Simulation summary

Crystal & Symmetry & Functional & V/N [Å3/atom] & lab value \\
\hline
Mg3GaAl & Immm & r2SCAN & 20.2 & - \\
NbCu2 & P6/mmm & r2SCAN & 13.5 & - \\
Cs2Pt3US6 & Fmmm & r²SCAN+rVV10 & 26.0 & volume = 25.85 Å³/atom (101 K, diffraction) \\
NaMgCrCl6 & P-31c & r²SCAN+U & 23.1 & - \\
PdCrTeO6 & P42nm & r2SCAN & 10.9 & - \\
RbCaCuCl4 & P21/m & r²SCAN+rVV10 & 25.3 & - \\
Cs2KMg2F7 & I4/mmm & r2SCAN & 15.9 & - \\
Ir2In5 & C2/c & r2SCAN & 20.7 & - \\
Mg(H2PO4)2·2H2O & P21/c & r²SCAN+rVV10 & 8.7 & - \\
Ni4Sb3As & P-6m2 & r2SCAN & 16.4 & - \\
Y3Pd2Cu & P21/m & r2SCAN & 22.1 & - \\
Ba2Mg9Al3 & C2/c & r2SCAN & 25.2 & - \\